DFT results

With r2SCAN+rVV10, for the best-conducting or the mean polarisation, we obtain for NaTe in P6₃/mmc, #194 a photon energy at which transitions between bands give an ε2 of 1 for the best-conducting or the mean polarisation of 4.66 eV and an energy of the lowest plasmon for the best-conducting or the mean polarisation of 3.94 eV.
Calculations on Rb3Nb2O6 in I4/mmm with isotropic Eliashberg theory in PBEsol yield a superconducting temperature by isotropic Eliashberg theory of 0.0 K.
With phonons alone in r2SCAN, at 300 K, we obtain for MgIr₃Al₂ in Cmmm, #65 a mean free path of electrons at 300 K in r2SCAN of 74.9 nm.
Calculations on LuZrO₃I in C2/m, #12 with r2SCAN, of the electrons alone, at long wavelengths yield a refractive index of 2.127 and a birefringence of 0.063.
Calculations on Li2Si6O13 in Ccc2 with r2SCAN+rVV10 yield a lowest optical vibration at Γ of 46 cm⁻¹ and a highest vibration at Γ, with the longitudinal shift of 1286 cm⁻¹.
Calculations on CsTlH in R3̄m, #166 with HSE06 yield an energy of formation of -0.13 eV/atom.
With r2SCAN, we obtain for Nb₂Zn in I4/mmm, #139 (no spin) a density of 8.32 g/cm³, a cohesive energy of 4.76 eV/atom and a states at Fermi level of 0.772 per eV per atom.
With r2SCAN, we obtain for Ir3Se8 in R-3 a net moment of 0.00 μB/atom.
With r2SCAN, for the best-conducting or the mean polarisation, we obtain for CaZnPb in P6₃mc, #186 a photon energy at which transitions between bands give an ε2 of 1 for the best-conducting or the mean polarisation of 0.47 eV.
Calculations on CuTe in P4/nmm with r2SCAN+rVV10 yield an energy of formation of -0.07 eV/atom. Experiment gives CuTe (Pmmn) a formation enthalpy of -23.5 kJ/mol (give or take 0.016, at 298 K, from the electromotive force of cells).
Calculations on BaMgSe₂ in Cmc2₁, #36 with r2SCAN+rVV10 yield a volume of 32.0 Å³/atom.
With r2SCAN, we obtain for Sc2CO in P4/mmm a net moment of 0.00 μB/atom.